compound; space group; case; theory; remark; result; experimental value
Cs2NaAlCl6; Fm-3m; -; GGA-PBEsol; -; "G_VRH 13.93 GPa; modulus of elasticity (Hill average) 34.97 GPa; elastic stiffness coefficient c11 44.12 GPa; elastic stiffness coefficient c12 13.69 GPa; elastic stiffness coefficient c44 13.13 GPa"; -
In4BPAs4; I4mm, #107; -; PET-OMAD-S (machine-learned potential); without LO-TO splitting; highest-frequency Γ mode without LO–TO splitting 774 cm^-1; -
GaAlN2; R3m; -; GGA-PBEsol; -; cell volume per atom 11 Å3/atom; -
Na5AuSb2; R-3m, #166; -; GGA-PBE; -; enthalpy of formation -0.4 eV atom⁻¹; -
LaLuAl2O6; I-42m, #121; -; GGA-PBE; -; harmonic average of the effective mass of holes over crystal directions 1.058 m0; -
LaNd3Zr4O14; R-3m, #166; (11-20) in-plane biaxial strain of -3%; CHGNet 0.3.0 (machine-learned potential); -; cell volume per atom 14 Å3/atom; -
GeHfO4; Cmmm, #65; -; LDA+U; -; calculated smallest valence-to-conduction band gap at the same k-point 1.409 eV; -
HfTaPd2Si4; Pm, #6; (100) biaxial strain, ε_∥ = +2%, ε_⊥ = 0; PET-OMat-S (machine-learned potential); -; "E_strained − E_unstrained 10.86 meV/atom; ⟨σ_∥⟩ (tension positive) 5.203 GPa"; -
W3MoIr2Cu2; Pm, #6; -; r²SCAN; -; DOS near E_F (about ±0.2 eV) 0.667 states/eV per atom; -
ordered Hf0.5Zr0.5O2; Pc, #7; (001) in-plane biaxial strain of -3%; GGA-PBE; -; cell volume per atom 11 Å3/atom; -
In3ScN4; P3m1; on the lattice of In3AlN4; GGA-PBEsol; -; electron effective mass 0.13 m0; -
magnesium hafnate (MgHfO3); I4/mcm, #140; -; GGA-PBE; doubtful; harmonic average of the effective mass of holes over crystal directions 0.904 m0; -
Co5Cu; P-6m2, #187; -; GGA-PBEsol; -; "DOS near E_F (about ±0.2 eV) 0.874 states/eV per atom; spin polarization ratio near the Fermi energy -61.45 %; highest spin magnetic moment among all atomic sites 1.656 μ_B"; -
ordered In1.5Ga0.5O3; R-3, #148; ordered, space group R-3, 50% unlike pairs; MACE-MPA-0 (machine-learned potential); -; ΔE relative to the R3 configuration 6.493 meV/atom; -
BiSbSe3; -; sheet, +1% uniaxial strain along a shortest lattice vector; HSE06@PBE; doubtful; electron affinity χ 4.9 eV; -
Ru4SiPb; P-6m2; -; SevenNet-l3i5 (machine-learned potential); -; cell volume per atom 15 Å3/atom; -
AgAl; Cmmm; at 2.5 GPa; r²SCAN; -; "a-axis length 2.871 Å; unit-cell edge length b 4.986 Å; cell length c 4.565 Å; calculated density 6.855 g cm⁻³; average nearest-neighbor distance ⟨d_NN⟩ 2.696 Å; d_min(Ag–first shell) 2.696 Å"; -
ordered CoAl0.5Ga0.5; Fm-3m, #225; -; PET-OMat-S (machine-learned potential); -; B_0 173 GPa; -
ordered InTe0.5S0.5; Ima2, #46; at p = 2 GPa; GGA-PBEsol; -; calculated bandgap energy 0.0 eV; -
zinc germanium nitride (ZnGeN2); P2_1/c, #14; -; GGA-PBE; -; calculated smallest valence-to-conduction band gap at the same k-point 1.455 eV; ZnGeN2 (orthorhombic, Pna21): band gap = 3.3 eV
ReMoS4; P-3m1, #164; -; PBE+D3(BJ); -; cell volume per atom 17 Å3/atom; -
wurtzite SiGe; P63mc; -; GFN1-xTB (tight binding); -; "G_VRH 37.99 GPa; modulus of elasticity (Hill average) 97.62 GPa; total energy with respect to the P3m1 structure 7.06 meV/atom; Poisson's ratio (Voigt–Reuss–Hill average) 0.285; Vickers hardness predicted by an empirical model 5.736 GPa"; -
4H-zinc sulphide; P6_3mc, #186; (0001) in-plane biaxial strain of -4.5%; Stillinger-Weber (force field); -; cell volume per atom 19 Å3/atom; unstrained ZnS (4-layer polytype, P63mc): volume = 19.81 Å³/atom (diffraction)
cubic perovskite potassium niobium oxide; -; ε_[111] = -1.6%, uniaxial; GGA-PBEsol; -; calculated smallest valence-to-conduction band gap at the same k-point 2.062 eV; -